compound; symmetry; case; method; remark; result; experiment
CsLaSn₂O₆; P4/mmm, no. 123; ε_[001] = -0.5%, uniaxial; DFT (r2SCAN); -; CBM effective mass 0.21 m0; -
Lu₂SbBi; R-3m, no. 166; -; rSCAN; doubtful: it includes the strain energy of another functional's geometry; formation energy per atom -1.05 eV atom⁻¹; -
Mn₃Ge; P6₃/mmc, no. 194; -; DFT (PBEsol); -; magnetic moment per atom 1.11 μB/atom; Mn3Ge (D0_22, I4/mmm): saturation moment per atom = 0.23 μB (298 K, composition Mn3.4Ge)
NaBaHgBi; F-43m, no. 216; -; hybrid DFT (HSE06); -; calculated smallest direct gap 1.084 eV; -
zinc titanium nitride; P3m1, no. 156; -; TASK; -; CBM effective mass 1.72 m0; -
Ag3ClI2; Imm2; -; TASK; -; CBM effective mass 0.29 m0; -
Mg₂Sc₆O; Fm-3m, no. 225; -; r2SCAN+D3(BJ)-ATM; -; DOS near E_F (about ±0.2 eV) 0.924 states/eV per atom; -
ordered In₀.₄Ga₀.₂Al₀.₄Sb; I-4m2, no. 119; -; mBEEF; -; formation energy per atom -0.22 eV atom⁻¹; -
SrCaPt4Sb4; P4mm; -; MACE-MPA-0 (machine-learned potential); -; volume 23.6 A^3/atom; -
Cs₂Sn₂STe₂; C2/m, no. 12; -; AK13; -; CBM effective mass 0.76 m0; -
VHfS₄; I-4, no. 82; -; hybrid DFT (HSE06); -; largest atomic spin magnetic moment 1.066 Bohr magnetons; -
T′-type La326; -; -; DFT (PBEsol); -; volume 13.4 A^3/atom; volume = 13.83 Å³/atom (298 K, diffraction)